CaTaVO<sub>6</sub> (Cm) by r2SCAN meta-GGA -> mean atomic volume 13 Å3/atom
Ti<sub>3</sub>SnC (Pm-3m) by GGA-PBEsol -> mean atomic volume 15 Å3/atom
alpha-AuTi<sub>3</sub> (Pm-3m) by HSE06 hybrid DFT -> mean atomic volume 17 Å3/atom; vs experiment: volume 17.83 Å³/atom (diffraction)
ZnIn<sub>3</sub>AsSe<sub>4</sub> (P1) by PBEsol+D3(BJ) -> mean atomic volume 26 Å3/atom
MgGeO<sub>3</sub> ilmenite, under uniaxial strain of -0.5% in the [0001] direction by r2SCAN meta-GGA -> mean atomic volume 10 Å3/atom; vs experiment: unstrained MgGeO3 (R-3): volume 9.67 Å³/atom (diffraction)
MgBiSbF<sub>8</sub> (Cm) by HSE06+D3(BJ) -> mean atomic volume 14 Å3/atom
CaCu<sub>2</sub> (Imma) by r2SCAN meta-GGA -> mean atomic volume 18 Å3/atom
TaWPt6 (P-6m2) by DFT-LDA -> mean atomic volume 15 Å3/atom
Rb2In2PbSn (P4mm) by DFT-LDA -> mean atomic volume 34 Å3/atom
CsRbGe<sub>2</sub>F<sub>6</sub> (Pm) by GGA-PBEsol -> mean atomic volume 21 Å3/atom
TaWMo<sub>2</sub>S<sub>8</sub> (P3m1), biaxial ε<sub>∥</sub> = +0.5%, (0001) plane by r²SCAN+D3(BJ) -> mean atomic volume 18 Å3/atom
Cd3Hg2S5 (R3m) by r2SCAN meta-GGA -> mean atomic volume 26 Å3/atom
NiAl<sub>4</sub>Si (P4/mmm) by GGA-PBEsol -> mean atomic volume 16 Å3/atom
Sc3SiN (P4/mbm) by MACE-MPA-0 (machine-learned potential) -> mean atomic volume 16 Å3/atom
Ba<sub>2</sub>AuIn<sub>3</sub> (Cm), under 8 GPa pressure by PET-OMat-S (machine-learned potential) -> mean atomic volume 27 Å3/atom
Hf<sub>2</sub>ZrWN<sub>4</sub> (P3m1) by GGA-PBEsol -> mean atomic volume 11 Å3/atom
HfTaNb<sub>2</sub>C<sub>2</sub> (P3m1) by GGA-PBEsol -> mean atomic volume 14 Å3/atom
Cu<sub>3</sub>AlS<sub>4</sub> (I-42m), under uniaxial strain of +2.25% in the [001] direction by PET-MAD-S 1.6 (machine-learned potential) -> mean atomic volume 18 Å3/atom
GaVO<sub>4</sub> (I4<sub>1</sub>/amd), under 6 GPa pressure by PET-OMat-S (machine-learned potential) -> mean atomic volume 11 Å3/atom
RhCu2Al (P4mm) by GGA-PBEsol -> mean atomic volume 12 Å3/atom
AuAgCu (I4mm) by r2SCAN meta-GGA -> mean atomic volume 15 Å3/atom
VAu<sub>3</sub> (Pm-3m) by HSE06 hybrid DFT -> mean atomic volume 17 Å3/atom
CdMg4STe4 (Imm2) by HSE12 -> mean atomic volume 32 Å3/atom
Hf3Zr2TiSn2 (Fmmm) by r2SCAN meta-GGA -> mean atomic volume 21 Å3/atom
AgGa<sub>4</sub>AlSe<sub>8</sub> (P-42m) by CAM-B3LYP -> mean atomic volume 26 Å3/atom
Ga<sub>4</sub>NP<sub>2</sub>Bi (R3m) by HSE06 hybrid DFT -> mean atomic volume 20 Å3/atom
Sc<sub>3</sub>InN<sub>4</sub> (Pm-3m), under 6 GPa pressure by PET-OMat-S (machine-learned potential) -> mean atomic volume 12 Å3/atom
SrHfO<sub>3</sub> (Cmcm) by HSE06 hybrid DFT -> mean atomic volume 14 Å3/atom
Co<sub>2</sub>NbSi<sub>2</sub> (I4/mmm) by HISS+SOC -> mean atomic volume 12 Å3/atom
NbW<sub>2</sub>VC<sub>4</sub> (Cmm2) by PET-OMat-S (machine-learned potential) -> mean atomic volume 11 Å3/atom
L21 TaCo<sub>2</sub>Al by BEEF-vdW -> mean atomic volume 13 Å3/atom
La<sub>2</sub>PdZn<sub>2</sub> (C2/m) by GGA-PBEsol -> mean atomic volume 22 Å3/atom